First-principles data

* orthorhombic PbCdAg2Se2Te2 (space group Fmm2): r2SCAN meta-GGA volume 31.7 Å³/atom
* zinc-blende CdTe (space group F-43m), +3% uniaxial strain along [110]: DFT (PBEsol) volume 34.5 Å³/atom; vs measured: unstrained CdTe (F-43m): volume = 34.01 Å³/atom (diffraction)
* trigonal In6N5As (space group P31m): GFN1-xTB (tight binding) volume 18.5 Å³/atom
* β-white elemental phosphorus: rVV10 volume 25.9 Å³/atom; vs measured: volume = 26.47 Å³/atom (158 K, diffraction)